When Ca$_{2}$NBr [R$\bar{3}$m] is calculated with hybrid DFT (HSE06), the theoretical VBM–CBM gap is 3.56 eV.

When Ga$_{4}$SnSb$_{2}$Se [I$\bar{4}$2m] is calculated with DFT (r2SCAN), the wavenumber of the lowest-lying optical phonon at the Brillouin zone centre (negative if imaginary) is 57.41 cm^-1, the Tr(κ$_{L}$)/3 at 300 K is 9.787 W/m·K, the κ$_{L}$ perpendicular to c at 300 K is 10.21 W/m·K, the c-axis κ$_{lat}$ at 300 K is 8.934 W/m·K and the κ$_{l}$,avg (300 K, no isotope scattering) is 9.975 W/m·K.

We ran hybrid DFT (HSE06) on Pb$_{4}$SSe$_{2}$Te [R3m] and found that its theoretical VBM–CBM gap is 0.87 eV.

When the gold cadmium tin telluride Au$_{2}$CdSnTe$_{4}$ [I$\bar{4}$2m] is calculated with DFT (PBEsol), the bulk modulus is 50 GPa.

We ran DFT (PBEsol) on Ra$_{3}$Sr$_{3}$Se$_{2}$O$_{4}$ [P$\bar{1}$] (in the Ra$_{3}$Sr$_{3}$S$_{2}$O$_{4}$ lattice) and found that its theoretical VBM–CBM gap is 1.70 eV.

When Hf$_{4}$AgCu intermetallic [P4/mmm] is calculated with SevenNet-0 (machine-learned potential) (remark: without LO-TO splitting), the highest-frequency Γ mode without LO–TO splitting is 149 cm^-1.

When the scandium titanium niobium germanide Sc$_{2}$TiNbGe$_{2}$ [P$\bar{4}$m2] is calculated with DFT (PBEsol), the electron-phonon resistivity at 300 K is 53.1 μΩ·cm.

When Zr3IrNi2Zn3 [P-62m] is calculated with MACE-MPA-0 (machine-learned potential), the wavenumber of the lowest-lying optical phonon at the Brillouin zone centre (negative if imaginary) is 92.66 cm^-1.

When MnCo$_{3}$Ni intermetallic [Cm] is calculated with MACE-MPA-0 (machine-learned potential), the V/N is 11.3 Å^3/atom.

We ran HSE06@PBE on the barium selenide BaSe$_{2}$ [I4/mmm] and found that its theoretical VBM–CBM gap is 1.87 eV.

When Sr4O2I3Br [Cm] is calculated with DFT (r2SCAN), the mean I–neighbor distance (10 nearest neighbors) is 3.677 Å and the mean Br–neighbor distance (10 nearest neighbors) is 3.622 Å.

When Pb2Nb2O7 [C2/m] is calculated with DFT (PBEsol), the directionally averaged hole effective mass (harmonic mean) is 0.872 mₑ.

When ScGa2AlN4 [R-3m] is calculated with PET-MAD-S 1.6 (machine-learned potential) (remark: without LO-TO splitting), the highest-frequency Γ mode without LO–TO splitting is 773 cm^-1.

When TaNbNi$_{2}$ intermetallic [P4/mmm] is calculated with DFT (PBEsol), the DOS within ~0.2 eV of E$_{F}$ is 0.886 states/eV per atom, the intraband plasma frequency ω$_{p}$ (isotropic average) is 6.603 eV, the ω$_{p}$ (basal plane) is 6.662 eV, the Drude plasma frequency for light polarized along c is 6.481 eV, the orientation-averaged ρλ product is 5.869 10⁻¹⁶ Ω m² and the resistivity–mean free path product in the basal plane is 5.745 10⁻¹⁶ Ω m².

We ran DFT (PBEsol) on the barium indium oxide BaIn$_{2}$O$_{2}$ [I4$_{1}$/amd] (remark: without LO-TO splitting) and found that its highest-frequency Γ mode without LO–TO splitting is 414 cm^-1.

We ran DFT-LDA on the indium aluminum nitride InAl$_{2}$N$_{3}$ [Cmc2$_{1}$] and found that its heat of formation is -1.19 eV per atom.

We ran hybrid DFT (HSE06) on FeGe2 [I4/mcm] (-2.4% uniaxial strain along [001]) (remark: doubtful) and found that its wavenumber of the lowest-lying optical phonon at the Brillouin zone centre (negative if imaginary) is 131.8 cm^-1.

We ran DFT (PBEsol) on Hf$_{3}$ZrC$_{2}$N$_{2}$ [P4mm] and found that its heat of formation is -1.49 eV per atom.

We ran DFT (PBEsol) on the sodium silver sulfide NaAgS [P4/nmm] (remark: doubtful: the gap is so narrow that the bands may be inverted) and found that its directionally averaged hole effective mass (harmonic mean) is 0.184 mₑ.

When Hf$_{3}$Ga$_{5}$ intermetallic [Pmmm] is calculated with BLYP, the heat of formation is -0.30 eV per atom.

When Cu2CdGeSeSTe2 [Cm] is calculated with DFT (r2SCAN), the lattice parameter along the a axis is 8.341 Å, the b lattice parameter is 8.396 Å, the cell length c is 7.023 Å, the density is 5.662 g/cm^3, the mean NN distance is 2.419 Å and the β angle of the conventional unit cell is 126.0 degrees.

We ran r2SCAN+D3(BJ) on AgNCO [P21/m] (+2% biaxial strain in the (001) plane) (remark: without LO-TO splitting) and found that its highest-frequency Γ mode without LO–TO splitting is 2238 cm^-1. As measured, unstrained AgNCO (P21/m) has a highest zone-centre phonon of 2152 cm⁻¹ (powder, FT-IR absorption).

We ran optB88-vdW on Nb$_{3}$Ag$_{2}$ intermetallic [I4/mmm] and found that its DOS within ~0.2 eV of E$_{F}$ is 0.706 states/eV per atom.

When RbAuICl [Cm] (in the KAuICl lattice) is calculated with optPBE-vdW, the theoretical E$_{g}$^dir is 3.010 eV.